First-principles data

rutile GeO2 (space group P42/mnm); PBE0@PBE; calculated smallest direct gap 4.179 eV; vs experimental value: band gap = 4.68 eV (rutile, 10 K, optical absorption)
Mo3WSeTe7, two-dimensional (2D) nanosheet; DFT (r2SCAN); density of states within about 0.2 eV of the Fermi level 0.232 states/eV per atom